DFT results

[GGA-PBEsol] MgBeZn4Te6 [P3m1]: mean electron mass = 0.11 m_e
[r²SCAN] CuHfW [P4/nmm, #129]: elastic constant C33 = 287.8 GPa, elastic constant C44 = 81.23 GPa, Poisson's ratio (Hill average) = 0.297, longitudinal speed of sound in a polycrystal = 4.542 km/s, transverse speed of sound in a polycrystal = 2.439 km/s, elastic Debye temperature = 320.4 K
[GGA-PBEsol] InAl3P2As2 [Cmm2]: energy of formation = -0.4 eV/atom
[AM05] eta-AuSn4 [Ccce], -0.8% biaxial strain in the (010) plane: density of states within about 0.2 eV of the Fermi level = 0.439 states/eV per atom, energy relative to the unstrained cell = 0.871 meV/atom, mean in-plane stress, positive in tension = -0.602 GPa
[GGA-PBEsol] ThTeF2 [Pmmn]: elastic Debye temperature = 267.6 K
[MACE-MPA-0 (machine-learned potential)] TaPdSi [P-62m]: volume = 15 Å³/atom
[HSEsol] AlBCu2Se4 [I-4, #82]: elastic constant C13 = 70.31 GPa, elastic constant C33 = 124.6 GPa, elastic constant C44 = 53.20 GPa, Poisson's ratio (Hill average) = 0.298, longitudinal speed of sound in a polycrystal = 5.135 km/s, transverse speed of sound in a polycrystal = 2.756 km/s
[r²SCAN] rock-salt ScSe [Fm-3m], -0.75% biaxial strain in the (110) plane: volume = 20 Å³/atom; vs experiment: unstrained ScSe (Fm-3m): volume 20.09 Å³/atom (diffraction)
[GGA-PBEsol] ordered Sr0.5Ca0.5Sb2 [P-1, #2], biaxially strained by -1% in the (001) plane: density of states within about 0.4 eV of the Fermi level = 0.322 states/eV per atom, energy relative to the unstrained cell = 1.689 meV/atom, mean in-plane stress, positive in tension = -0.936 GPa
[HSE] AsB2GaN2 [P3m1, #156] (remark: doubtful: it includes the strain energy of another functional's geometry): energy of formation = -0.1 eV/atom
[DD-r2SCANH] GaAl2N2P [P21]: calculated smallest direct gap = 4.164 eV
[LAK] Cd2SSe2Sn [P3m1, #156] (remark: doubtful: it includes the strain energy of another functional's geometry): energy of formation = -0.6 eV/atom
[WC] Al2GaGeLa2 [P-6m2, #187]: energy of formation = -0.7 eV/atom
[AM05] Hf2NZn [P6_3/mmc, #194]: volume = 15 Å³/atom
[GGA-PBEsol] Al6As4GaP3 [R3m, #160]: mean electron mass = 0.34 m_e
[SOGGA11] AgAlCuIr [F-43m, #216]: energy of formation = -0.2 eV/atom
[DFT-LDA] Hf3NbCN3 [Amm2] (remark: doubtful: it includes the strain energy of another functional's geometry): energy of formation = -1.7 eV/atom
[r²SCAN] Ga2TiZn [P4/mmm, #123]: density of states within about 0.2 eV of the Fermi level = 0.257 states/eV per atom, mean Fermi velocity = 7.382 10⁵ m/s
[HISS] Al2As3In5P4 [R3m, #160]: calculated band gap = 1.8 eV
[MS-B86bl] HfPt2 [I4/mmm, #139]: energy of formation = -1.0 eV/atom
[r²SCAN] BiIrO6Pb2 [R-3, #148]: lowest optical phonon at the zone centre (negative if imaginary) = 77.22 cm⁻¹
[HSE] ordered Hf0.25Ti0.75 [Cmcm, #63]: density of states within about 0.2 eV of the Fermi level = 0.573 states/eV per atom
[N12-SX] Cu2In4PSbSe4 [C222, #21]: calculated band gap = 0.4 eV
[PET-OMat-S (machine-learned potential)] InNi3 [P6_3/mmc, #194], biaxially strained by +4.5% in the (11-20) plane: volume = 14 Å³/atom
[GGA-PBEsol] ordered Fr3OI0.5Br0.5 [P-6m2, #187]: mean electronic relative permittivity = 3.935, long-wavelength refractive index (mean over directions) = 1.984
[PET-OMat-S (machine-learned potential)] CInLaTi2 [P4/mmm, #123]: elastic constant C44 = 31.11 GPa, Poisson's ratio (Hill average) = 0.273, longitudinal speed of sound in a polycrystal = 5.207 km/s, transverse speed of sound in a polycrystal = 2.910 km/s, elastic Debye temperature = 355.9 K
[GGA-PBEsol] BiFNa2Sr [P4/mmm, #123] (remark: doubtful: the gap is so narrow that the bands may be inverted): mean electron mass = 0.06 m_e
[PET-OMAD-S (machine-learned potential)] Ru, under uniaxial strain of +3% in the [11-20] direction: lowest optical phonon at the zone centre (negative if imaginary) = 208.1 cm⁻¹
[HISS] LaScGa2 [P4/mmm], -1% uniaxial strain along [001]: calculated band gap = 0.0 eV
[rigid-ion Morse (force field)] MgO2Sr [P3_121, #152]: volume = 16 Å³/atom
[PET-OMAD-S (machine-learned potential)] Mo2Nb3 [I4/mmm, #139]: lowest optical phonon at the zone centre (negative if imaginary) = 94.08 cm⁻¹
[r²SCAN] Hf3ZrBi2P2 [P3m1]: density of states within about 0.2 eV of the Fermi level = 0.252 states/eV per atom